Calculated properties

According to DFT (PBEsol), cubic indium mononitride has an average volume per atom of 16 Å3/atom. Experimentally, InN (P63mc) has a volume of 15.39 Å³/atom (diffraction). At the DFT (PBE) level, trigonal Ga3NAs2 (space group P3m1, no. 156) shows an average volume per atom of 20 Å3/atom. According to PET-MAD-S 1.6 (machine-learned potential), orthorhombic Mo2W2TiHf (space group Imm2, no. 44) has an average volume per atom of 17 Å3/atom. At the MACE-MPA-0 (machine-learned potential) level, monoclinic B2NP (space group Cm, no. 8) ((001) biaxial strain, ε = -1.5%) shows an average volume per atom of 9 Å3/atom. According to DFT (PBEsol), GePb8C (space group Imm2) has an average volume per atom of 34 Å3/atom. At the PBE+D3(BJ) level, monoclinic SnHfSe4 (space group C2/m, no. 12) ((100) biaxial strain, ε = +2.4%) shows an average volume per atom of 26 Å3/atom. At the MACE-MPA-0 (machine-learned potential) level, InGaAl2Se6 (space group R3) shows an average volume per atom of 23 Å3/atom. At the vdW-DF2 level, C49 zirconium disilicide ((001) biaxial strain, ε = +0.5%) shows an average volume per atom of 18 Å3/atom. In experiments on unstrained ZrSi2 (Cmcm), the volume is 16.79 Å³/atom (diffraction). According to MACE-MPA-0 (machine-learned potential), orthorhombic Co3Fe3Mn2 (space group Pmm2, no. 25) (+1.2% strain applied along the [100] axis) has an average volume per atom of 11 Å3/atom. At the DFT (PBE) level, tetragonal InTlAs2 (space group P4/mmm, no. 123) shows an average volume per atom of 26 Å3/atom. According to rigid-ion Morse (force field), α-cristobalite SiO2 (space group P43212) has an average volume per atom of 13 Å3/atom. In the lab, it shows a volume of 14.36 Å³/atom (301 K, diffraction). According to DFT (PBEsol), orthorhombic ordered Ni2Ge0.75Si0.25 (space group Imm2, no. 44) (pressurized to 12 GPa) has an average volume per atom of 11 Å3/atom. At the CHGNet 0.3.0 (machine-learned potential) level, monoclinic Mn3Cd2O8 (space group C2/m, no. 12) shows an average volume per atom of 12 Å3/atom. In the lab, Mn3Cd2O8 (C2/m) shows a volume of 11.22 Å³/atom (diffraction). According to PBE+D3(BJ), trigonal ordered GaTe0.5Se0.5 (space group P3m1, no. 156) (P3m1-type order, 0% pairs of dissimilar atoms) has an average volume per atom of 27 Å3/atom. According to DFT-LDA, cubic SnTiSr2O6 (space group Fm-3m, no. 225) has an average volume per atom of 12 Å3/atom. According to SevenNet-l3i5 (machine-learned potential), orthorhombic BiSbTe3 (space group Immm, no. 71) has an average volume per atom of 34 Å3/atom.